- TlCuS (P4/nmm): r²SCAN ΔE<sub>f</sub> -0.34 eV/atom; vs measured: formation enthalpy -88.31 kJ/mol (298 K, EMF of cells with a Cu+ solid electrolyte)
- Sr2Zn2O(BO3)2 (P312): r2SCAN+rVV10 ΔE<sub>f</sub> -2.57 eV/atom
- thallium cadmium telluride Tl<sub>2</sub>Cd<sub>2</sub>Te<sub>3</sub> (Pnnm, #58): r²SCAN ΔE<sub>f</sub> -0.45 eV/atom
- cesium nickel chromium fluoride CsNiCrF<sub>6</sub> (Imma, #74): GGA-PBE ΔE<sub>f</sub> -2.44 eV/atom
- potassium cadmium antimonide KCdSb (P6<sub>3</sub>/mmc, #194): r2SCAN+rVV10 ΔE<sub>f</sub> -0.49 eV/atom
- calcium zinc germanide Ca<sub>2</sub>ZnGe (P2<sub>1</sub>/m, #11): r²SCAN ΔE<sub>f</sub> -0.57 eV/atom
- rubidium indium tin selenide RbInSn<sub>2</sub>Se<sub>6</sub> (P1, #1): r²SCAN ΔE<sub>f</sub> -0.71 eV/atom
- radium titanium oxide RaTiO<sub>3</sub> (R-3, #148): r2SCANh ΔE<sub>f</sub> -3.20 eV/atom
- potassium barium arsenide KBaAs (P4/nmm, #129): GGA-PBE ΔE<sub>f</sub> -0.72 eV/atom
- sodium hydride NaH (P6<sub>3</sub>/mmc, #194): GGA-PBE ΔE<sub>f</sub> -0.17 eV/atom; vs measured: NaH (Fm-3m): formation enthalpy -56 kJ/mol (298 K, calorimetry)
- (NS<sub>2</sub>F<sub>2</sub>)(BF<sub>4</sub>) (Imm2, #44): r2SCAN+D4 ΔE<sub>f</sub> -1.79 eV/atom
- yttrium iron iridium oxide YFeIrO<sub>6</sub> (P312, #149): r2SCAN+U ΔE<sub>f</sub> -1.94 eV/atom
- Ba<sub>2</sub>Zn<sub>3</sub>P<sub>2</sub>O<sub>2</sub> (I4/mmm, #139): r2SCAN+rVV10 ΔE<sub>f</sub> -1.50 eV/atom
- titanium nitride Ti<sub>2</sub>N (Pnma, #62): r²SCAN ΔE<sub>f</sub> -1.44 eV/atom; vs measured: Ti2N (P42/mnm): formation enthalpy -397.4 kJ/mol (handbook value quoted as experimental)
- rubidium copper chloride RbCuCl<sub>3</sub> (I4/mcm, #140): r²SCAN ΔE<sub>f</sub> -1.39 eV/atom
- Tl4PbO3 (P3m1): r²SCAN ΔE<sub>f</sub> -0.72 eV/atom